- barium niobium oxide (BaNb2O6) (space group C2/m), uniaxial [001] strain of -1.6%: HSE06 (remark: without LO-TO splitting) ω_max(Γ) 879 cm⁻¹
- ordered In0.75Al0.25As0.25Sb0.75 (space group P3m1): r2SCAN+SOC DOS near E_F (about ±0.2 eV) 0.018 states/eV per atom
- Ga1 O4 Sb1 (space group P21/c): r2SCAN+D3(BJ) static dielectric constant ε_0 12
- zinc tungsten oxide (ZnWO4) (space group P2/c): PBEsol (remark: without LO-TO splitting) ω_max(Γ) 880 cm⁻¹ [experiment: highest zone-centre phonon 906.9 cm⁻¹ (Raman scattering)]
- B2 N1 P1 (space group R3m): GFN1-xTB (tight binding) polycrystalline shear modulus in the Voigt-Reuss-Hill approximation 171.7 GPa, Young's modulus (Voigt–Reuss–Hill average) 408.8 GPa, elastic stiffness coefficient c11 425.5 GPa, elastic stiffness coefficient c12 95.24 GPa, elastic stiffness coefficient c13 94.10 GPa
- LiIrTe2 (space group R-3m): MACE-MPA-0 (machine-learned potential) atomic volume 24 Å^3/atom
- Al2 S2 Se1 (space group I41md): revM06 computed E_gap 5.5 eV
- Ag1 Br1 K2 O1 (space group P4/mmm), at the lattice parameters of K2NaOBr: r2SCAN (remark: without LO-TO splitting) ω_max(Γ) 334 cm⁻¹
- zinc thallium tin arsenide (ZnTl2SnAs4) (space group I-42m): MACE-MPA-0 (machine-learned potential) elastic stiffness coefficient c44 21.95 GPa, VRH Poisson's ratio 0.354, polycrystalline longitudinal elastic wave velocity v_l 3.352 km s⁻¹, isotropic aggregate V_S 1.591 km s⁻¹, elastic Debye temperature θ_D 174.1 K
- ordered Sn0.25Si0.25Ge0.5 (space group P3m1): AM05 (remark: doubtful: it includes the strain energy of another functional's geometry) enthalpy of formation 0.1 eV per atom
- tantalum germanide (Ta2Ge) (space group I4/mcm): r2SCAN atomic volume 17 Å^3/atom
- KF (space group Fm-3m), +1.6% biaxial strain in the (111) plane, other dimensions held: r2SCAN energy difference ΔE with respect to the unstrained lattice 1.470 meV per atom, average in-plane stress (tensile positive) 1.192 GPa
- As1 Cd4 Cl2 Sb1 (space group I-4): HSE06 computed E_g (direct) 1.339 eV
- Fe-Pd-Al compound FePd2Al3 (space group P-3m1): HISS (remark: not the ground state) magnetic moment per atom 0.5 μB per atom
- Ca1 H1 In1 Si1 (space group P3m1), at the lattice parameters of CaInGeH: HISS computed E_gap 1.1 eV
- strontium lanthanum niobium oxide (Sr2LaNbO6) (space group C2/m): r2SCAN+D3(BJ) enthalpy of formation -3.3 eV per atom